DFT-r2SCAN run on copper cobalt oxide (Cu2CoO3) (Cmc2_1) finished: atomic volume = 11.2 Å³/atom; vs lab value: Cu2CoO3 (Pmmn): volume 9.98 Å³/atom (diffraction)
DFT-r2SCAN run on calcium nickel cobalt oxide (CaNi2CoO6) (C2/m) finished: atomic volume = 11.2 Å³/atom
DFT-r2SCAN run on intermetallic Th4Ni3Ir (P2_1/m), without spin polarization finished: atomic volume = 22.0 Å³/atom
DFT-r2SCAN run on tantalum nickel silicide (TaNi4Si2) (P4_2/mnm) finished: atomic volume = 11.9 Å³/atom
DFT-PBE run on lithium neptunium arsenide (Li2NpAs2) (I4/mmm) finished: atomic volume = 18.3 Å³/atom
PBE0 run on NaClO4 (P-43m) finished: atomic volume = 14.0 Å³/atom; vs lab value: NaClO4 (Cmcm): volume 13.58 Å³/atom (diffraction)
DFT-r2SCAN run on lithium calcium arsenide (LiCaAs) (Pnma) finished: atomic volume = 20.5 Å³/atom
DFT-r2SCAN run on strontium calcium molybdenum oxide (SrCa2MoO6) (R3), without spin polarization finished: atomic volume = 14.2 Å³/atom
r²SCAN+rVV10 run on Tl2Mg(CO3)2 (R-3) finished: atomic volume = 14.3 Å³/atom
r²SCAN+rVV10 run on rubidium chromium chloride (RbCrCl3) (C2/c) finished: atomic volume = 25.7 Å³/atom
DFT-r2SCAN run on LaYCu2Ge2H2 (P-3m1) finished: atomic volume = 15.7 Å³/atom
DFT-r2SCAN run on gadolinium uranium hafnium nitride (Gd2UHfN4) (R3m) finished: atomic volume = 14.1 Å³/atom
DFT-r2SCAN run on Cr4ReB3 (I4/mcm) finished: atomic volume = 9.8 Å³/atom
r²SCAN+U run on sodium cadmium oxide (Na2CdO2) (Cc) finished: atomic volume = 14.8 Å³/atom
DFT-r2SCAN run on lithium uranium osmium oxide (LiUOsO6) (P-31c) finished: atomic volume = 11.5 Å³/atom
DFT-PBE run on titanium oxide (TiO2) (Pmmn) finished: atomic volume = 12.9 Å³/atom; vs lab value: TiO2 (P42/mnm): volume 10.41 Å³/atom (diffraction)
r²SCAN+U+rVV10 run on BeMnWBr7 (C2221) finished: atomic volume = 29.6 Å³/atom
DFT-r2SCAN run on rubidium molybdenum chloride (Rb3Mo2Cl9) (R3m) finished: atomic volume = 27.6 Å³/atom; vs lab value: Rb3Mo2Cl9 (P63/mmc): volume 27.00 Å³/atom (diffraction)
DFT-r2SCAN run on intermetallic ScTiRu2 (Fm-3m) finished: atomic volume = 15.2 Å³/atom
DFT-PBE run on K4Th3O8 (C2/m) finished: atomic volume = 20.3 Å³/atom
DFT-r2SCAN run on lithium lanthanum molybdenum oxide (LiLa2MoO6) (P2_1/c) finished: atomic volume = 12.5 Å³/atom; vs lab value: volume 12.54 Å³/atom (295 K, diffraction)
DFT-PBE run on Zn2(NH3)H(BH4)2(NH2) (P1) finished: atomic volume = 10.7 Å³/atom
DFT-r2SCAN run on magnesium hafnium hydride (MgHfH6) (R3) finished: atomic volume = 6.8 Å³/atom
r²SCAN+rVV10 run on Zn(OH)2·3H2O (Cc) finished: atomic volume = 7.4 Å³/atom